SnGe₉ (space group I4̄m2)
functional: r²SCAN+rVV10
remark: doubtful: so small a gap may close between the k-points
calculated band gap: 0.07 eV
experimental value: Ge0.9Sn0.1 (alloy, Fd-3m): smallest direct gap = 0.53 eV (film, 59 nm, 82 K, photovoltage spectroscopy)

2H-BaNiO3 (space group P63/mmc)
functional: HSE12s
calculated band gap: 3.53 eV

In₂ScGaN₄ (space group Cm)
functional: HSE06
calculated band gap: 2.20 eV

Lu₃C (space group Immm), at the lattice parameters of Y₃C
functional: PBEsol
calculated band gap: 0.00 eV

Cu₂NiFe (space group P4mm)
functional: HSE06
calculated band gap: 0.00 eV

Zr2AuZn (space group Pmm2)
functional: PBEsol
calculated band gap: 0.00 eV

Ba₃Sb₂O₈ (space group R3̄m)
functional: r²SCAN+rVV10
calculated band gap: 3.61 eV

PdCu2Al3 (space group P4/mmm)
functional: rev-vdW-DF2
calculated band gap: 0.00 eV

Ga₄La₄SeS (space group C2/m)
functional: HSE06
calculated band gap: 0.00 eV

SnSb₂Te₄ (space group R3̄m), -1.5% uniaxial deformation along [11̄00]
functional: LC-ωPBE
calculated band gap: 3.48 eV

NaGeH₃ (space group P2₁/m)
functional: PBEsol
remark: doubtful: it relaxed to a cell whose proportions differ from the given one's by over 8%
calculated band gap: 2.41 eV

ZrZnAl2 (space group P4/mmm), on the lattice of ZrAuAl2
functional: r2SCAN
calculated band gap: 0.00 eV

SiGeCl₄ (space group Pmn2₁)
functional: evGW@r²SCAN
calculated band gap: 4.43 eV

CdZn7Te8 (space group P3m1)
functional: PBEsol
calculated band gap: 0.97 eV

Ca₄Sr₂TeSe₅ (space group C2)
functional: AM05
calculated band gap: 1.89 eV

Al₂CaP₂ (space group R3̄m)
functional: WC
remark: doubtful: the gap is so narrow that the bands may be crossed or inverted
calculated band gap: 0.14 eV

BiLaBa₂O₆ (space group C2/m), -1.5% uniaxial deformation along [010]
functional: HSE12
calculated band gap: 4.21 eV
experimental value: unstrained BiLaBa2O6 (monoclinic double perovskite, C2/m): optical gap = 1.77 eV (powder, diffuse reflectance)

H₂Mg₂O₃ (space group P3̄m1)
functional: HSE06+D3(BJ)
calculated band gap: 6.05 eV

InGaPAs (space group P3m1), +1.6% biaxial strain in the (10-10) plane, other dimensions held
functional: HSE06
calculated band gap: 0.58 eV

Zn₃Al (space group R3̄m), (0001) biaxial strain, ε = +1.5%
functional: r2SCAN
calculated band gap: 0.00 eV

Ag₂Tl₂SeTe (space group P6̄m2)
functional: HSE06
calculated band gap: 0.32 eV

Sc₂O₂BrI (space group P4mm)
functional: r²SCAN+D3(BJ)
calculated band gap: 2.44 eV

Pt₆FeMn₂Mg₃ (space group Cmmm)
functional: PBEsol
remark: not the ground state; doubtful: it relaxed to a cell whose proportions differ from the given one's by over 8%
calculated band gap: 0.00 eV

GaIn₃Sb₂As₂ (space group P3m1)
functional: PBEsol0
remark: doubtful: the k-mesh, or the interpolation on it, may be too coarse
calculated band gap: 0.49 eV